Calculated properties

crystal  space group  case  functional  theoretical band-gap energy [eV]  measured
Au5Zn2  C2/c  (001) surface, 3.7 Å film  HSE12  0.00  -
Ta2WMo2S10  Cm  sheet, 2 layers  HSE06+D3(BJ)  0.00  -
Cu3Co  R-3m, rhombohedral  -  TM  0.00  -
Y2TeS(11-20)  P63/mmc, hexagonal  t_film = 10.0 Å  HSE06  0.00  -
YbFe2Ge2  I4/mmm, tetragonal  -  PBEsol  0.00  band gap 0 eV (a metal, no gap)
Mg2HfPb  P4/mmm, tetragonal  -  HISS  0.00  -
Y3Ni2AuIn3(10-10)  P-62m, hexagonal  t_film = 19.5 Å  HISS  0.00  -
KBaHgSb  F-43m  (110) surface, 8.7 Å film  N12-SX  0.75  -
NiAu2(110)  I4/mmm, tetragonal  t_film = 8.0 Å  HSE06  0.00  -
ScPt5Zn4(101)  P4/mmm, tetragonal  t_film = 11.4 Å  PBEsol  0.00  -
La8Pt5AuPb2  Fmm2, orthorhombic  -  HSE06  0.00  -
Bi2O2S(001)  Pnnm, orthorhombic  t_film = 5.7 Å  HSE06  0.98  -
In3Ga3SSe5  Cm, monoclinic  2D sheet, 2-layer-thick film  HISS  2.45  -
Zn2Ga3Al3  Immm, orthorhombic  -  HSE06  0.00  -
Mg4Ir2GeSi  P-6m2, hexagonal  -  PBEsol  0.00  -
Fe3PtPd2  Pmmm, orthorhombic  -  HSE06  0.00  -
InGa2AlO6(001)  C2/c, monoclinic  t_film = 7.8 Å  HISS  3.89  -
ZrW4Mo5(110)  P4/mmm, tetragonal  t_film = 4.5 Å  r2SCAN  0.00  -
Sr2Ni4Mg3Zn3  Cmmm, orthorhombic  -  HSE06  0.00  -
Cs4Ca2Cl4IBr3  Amm2  -  PBE0  6.17  -
Mg2NiAg(110)  Fm-3m, cubic  t_film = 6.7 Å  HSE06  0.00  -
BaTlSb  P63mc  -  PBEsol+D3  0.71  -
AgInSe2(11-20)  R3m, rhombohedral  t_film = 6.5 Å  vdW-DF-C09  0.68  bulk AgInSe2 (chalcopyrite, I-42d): band gap 1.25 eV
ScHfAg  -  (001)-oriented film, t_film ≈ 12 Å, surface ∥ parent {001}_tet, Li replacing the outermost Sc  r2SCAN  0.00  -
LaTl5Te4  C2/m, monoclinic  -  HSE06  1.36  -
LiO(11-20)  P-6m2, hexagonal  t_film = 6.2 Å  HSE06  3.79  bulk LiO (P63/mmc): optical gap 3.0 eV (powder, 295 K, UV/Vis diffuse reflectance)
Fe8Al2Si(100)  C2/m, monoclinic  t_film = 10.0 Å  HISS  0.00  -
HfTi2ZrO  P4/mmm, tetragonal  -  HSE12s  0.00  -
Ru5Rh(11-20)  P-6m2, hexagonal  t_film = 6.7 Å  HSE06  0.00  -
BaAsF(010)  C2/m, monoclinic  t_film = 6.7 Å  HSE06  0.95  -
SrNiCu2(11-20)  R3m, rhombohedral  t_film = 8.2 Å  r2SCAN  0.00  -
Hf2TiGe2  C2/m, monoclinic  -  r2SCAN  0.00  -